Calculated properties

Calculations on GaAs (space group R-3m) with r²SCAN (remark: without LO-TO splitting) yield a highest optical phonon frequency at Γ of 278 cm^-1. Experimentally, GaAs (F-43m) has a highest zone-centre phonon of 268.2 cm⁻¹ (far-infrared ellipsometry).
Calculations on tetragonal Pt4CuAl10 (space group I4/mmm, no. 139) with EAM (force field) (remark: without LO-TO splitting) yield a highest optical phonon frequency at Γ of 294 cm^-1.
With PBE, we obtain for 3C-aluminium nitride ((001) biaxial strain, ε∥ = +1.6%, ε⊥ = 0) (remark: without LO-TO splitting) a highest optical phonon frequency at Γ of 608 cm^-1. In the lab, AlN (F-43m) shows a highest zone-centre phonon of 646 cm⁻¹ (film, infrared spectroscopic ellipsometry).
Calculations on rhombohedral InLuO3 (space group R32, no. 155) (keeping the GaLuO3 lattice) with MACE-MPA-0+D3(BJ) (machine-learned potential) (remark: without LO-TO splitting) yield a highest optical phonon frequency at Γ of 728 cm^-1.